First-principles data

TlRhF₆ (#148)
functional: DFT-PBEsol
formation energy: -1.65 eV per atom

BaPdHgGa (#160)
functional: PET-MAD-S 1.6 (machine-learned potential)
formation energy: -0.57 eV per atom

Y₂ZnSb₄ (#115)
functional: DFT-PBEsol
formation energy: -0.71 eV per atom

Cd₄SeTe₃ (#6)
functional: PBEsol+D3
formation energy: -0.32 eV per atom

WSiC₂ (#186)
functional: BEEF-vdW
formation energy: 0.28 eV per atom

SrGaAs (#156)
functional: revTPSS
formation energy: -0.74 eV per atom

CaScCu₂Si₂ (#164)
functional: LAK
formation energy: -0.49 eV per atom

Zn₆ZrO₈ (#225)
functional: DFT-r2SCAN
formation energy: -1.83 eV per atom

NbRuMo (#156)
functional: SevenNet-l3i5 (machine-learned potential)
formation energy: -0.16 eV per atom

Ti₃Al₅ (#42)
functional: DFT-r2SCAN
formation energy: -0.23 eV per atom

RbInBr3 (Imm2)
functional: DFT-r2SCAN
formation energy: -1.50 eV per atom

Ga6N5P (P31m)
functional: DFT-HSE06
remark: doubtful: it includes the strain energy of another functional's geometry
formation energy: -0.43 eV per atom

Nb₂CSb MAX phase
functional: DFT-r2SCAN
formation energy: -0.50 eV per atom

In₂LuAlS₆ (#146)
functional: MACE-MPA-0+D3(BJ) (machine-learned potential)
formation energy: -1.14 eV per atom

BaIrCl₆ (#166)
functional: SevenNet-0 (machine-learned potential)
formation energy: -1.35 eV per atom

NbPtCu (#187)
functional: PET-OMAD-S (machine-learned potential)
formation energy: -0.41 eV per atom

Pb₅Ge₂Si₃ (#44)
functional: DFT (LDA)
formation energy: 0.31 eV per atom

La₂Y₂TeSe₃At₄ (#8)
functional: rVV10
formation energy: -1.59 eV per atom

SrCuGe₃ (#107)
functional: r²SCAN+rVV10
formation energy: -0.37 eV per atom

BaAl2O4 (C2)
functional: DFT-PBEsol
formation energy: -3.08 eV per atom
experimental value: BaAl2O4 (P63): formation enthalpy -2324 kJ/mol, or -3.441 eV/atom (298 K, Kubaschewski's thermochemical tables)

WNi₆Sn (#123)
functional: DFT-HSE06
formation energy: -0.01 eV per atom

Rb₂K₂HgP₂ (#166)
functional: PET-MAD-S 1.6+D3(BJ) (machine-learned potential)
formation energy: -0.49 eV per atom

V₆Mo₃Mn₂Cr (#65)
functional: DFT-r2SCAN
formation energy: -0.07 eV per atom

BeHg₂Te₃ (#36)
functional: DFT-r2SCAN
formation energy: -0.27 eV per atom